DFT results

Within SevenNet-0 (machine-learned potential), Sr2HfSnO6 in P4/mmm is found to have a mean atomic volume of 14.1 Å^3/atom.

GaAlAsSb in R3m (-1% biaxial strain parallel to (0001)) was studied in DFT (PBE), where its mean atomic volume equals 26.3 Å^3/atom.

Within SevenNet-l3i5 (machine-learned potential), w-aluminum nitride (-2.4% biaxial strain parallel to (0001)) is found to have a mean atomic volume of 10.3 Å^3/atom. Experimentally, unstrained AlN (P63mc) has a volume of 10.43 Å³/atom (diffraction).

La2Ru6InSi3 in Pmm2 (uniaxial [001] strain of -1.5%) was studied in DFT (PBEsol), where its mean atomic volume equals 17.3 Å^3/atom.

manganese pyrophosphate (Mn2P2O7) in P2_1/c was studied in MACE-MPA-0 (machine-learned potential) (remark: not the ground state), where its mean atomic volume equals 12.0 Å^3/atom. In experiments on Mn2P2O7 (C2/m), the volume is 11.45 Å³/atom (diffraction).

Li4NiHg2Sn in R3m (+0.8% uniaxial strain along [0001]) was studied in PET-OMat-S (machine-learned potential), where its mean atomic volume equals 16.9 Å^3/atom.

Within PET-OMat-S (machine-learned potential), PtVGeSi in Pm (+3% biaxial strain in the (001) plane) is found to have a mean atomic volume of 15.7 Å^3/atom.

SnWO5 in Pmn2_1 (uniaxial [100] strain of +1.5%) was studied in PET-OMat-S (machine-learned potential) (remark: doubtful), where its mean atomic volume equals 14.6 Å^3/atom.